Simulation summary

Crystal; Symmetry; expt.; Theory; Remark; Result
Pb2HgSn3S6; C2/m; -; DFT (PBEsol); -; "density 6.632 g/cm³; mean distance to the nearest neighbour 2.692 Å; lattice constant a 17.69 Å; lattice constant b 4.127 Å; lattice constant c 8.290 Å; β of the conventional cell 105.7 °"
InAl3Se2Te4; Imm2; -; r2SCAN meta-GGA; -; "density 5.592 g/cm³; mean distance to the nearest neighbour 2.818 Å; lattice constant a 4.031 Å; lattice constant b 5.934 Å; lattice constant c 21.45 Å; mean distance from the Al site to its 6 nearest neighbours 2.916 Å"
SrMgS2; Pmmn; -; r2SCAN meta-GGA; -; "density 3.134 g/cm³; mean distance to the nearest neighbour 2.589 Å; lattice constant a 4.019 Å; lattice constant b 4.956 Å; lattice constant c 9.364 Å; mean distance from the Sr site to its 7 nearest neighbours 3.143 Å"
K2HfBr5I; I4mm; -; r2SCAN+rVV10; -; "density 4.298 g/cm³; mean distance to the nearest neighbour 2.866 Å; lattice constant a 7.418 Å; lattice constant c 11.00 Å; mean distance from the K site to its 14 nearest neighbours 3.886 Å"
Fe5NiPt6; Immm; -; DFT (PBEsol); not the ground state; "density 15.65 g/cm³; mean distance to the nearest neighbour 2.642 Å; lattice constant a 3.804 Å; lattice constant b 7.378 Å; lattice constant c 11.41 Å; mean distance from the Ni site to its 12 nearest neighbours 2.662 Å"
stannite-type Cu2CdSnS4; -; density 4.766 g/cm³ (tetragonal, X-ray density), a = 5.59 Å; DFT (PBEsol); -; "density 4.865 g/cm³; mean distance to the nearest neighbour 2.335 Å; lattice constant a 5.537 Å; lattice constant c 10.83 Å; mean distance from the Cd site to its 4 nearest neighbours 2.528 Å"
RuAuP; F-43m; -; r2SCAN meta-GGA; -; "density 11.81 g/cm³; mean distance to the nearest neighbour 2.467 Å; lattice constant a 5.698 Å; mean distance from the Au site to its 4 nearest neighbours 2.467 Å"
Sr2Au2InGa5; C2; -; r2SCAN meta-GGA; -; "density 7.833 g/cm³; mean distance to the nearest neighbour 2.757 Å; lattice constant a 6.191 Å; lattice constant b 11.34 Å; lattice constant c 6.235 Å; β of the conventional cell 90.03 °"
LaLu5IrSe2; Amm2; -; r2SCAN meta-GGA; -; "density 10.44 g/cm³; mean distance to the nearest neighbour 2.875 Å; lattice constant a 3.867 Å; lattice constant b 14.60 Å; lattice constant c 7.685 Å; mean distance from the Se site to its 9 nearest neighbours 3.116 Å"
CoIn3Sb3; Fmm2; -; DFT (PBEsol); -; "density 7.968 g/cm³; mean distance to the nearest neighbour 2.935 Å; lattice constant a 4.406 Å; lattice constant b 4.421 Å; lattice constant c 32.90 Å; mean distance from the Co site to its 12 nearest neighbours 2.835 Å"
Sr3Sc4O9; R3; -; HSE06 hybrid DFT; -; "density 4.430 g/cm³; mean distance to the nearest neighbour 2.150 Å; lattice constant a 5.674 Å; lattice constant c 23.66 Å; mean distance from the Sc site to its 6 nearest neighbours 2.131 Å"
Lu2Zr2S7; Fd-3m; -; r2SCAN meta-GGA; -; "density 4.964 g/cm³; mean distance to the nearest neighbour 2.592 Å; lattice constant a 12.65 Å; mean distance from the Lu site to its 8 nearest neighbours 2.918 Å"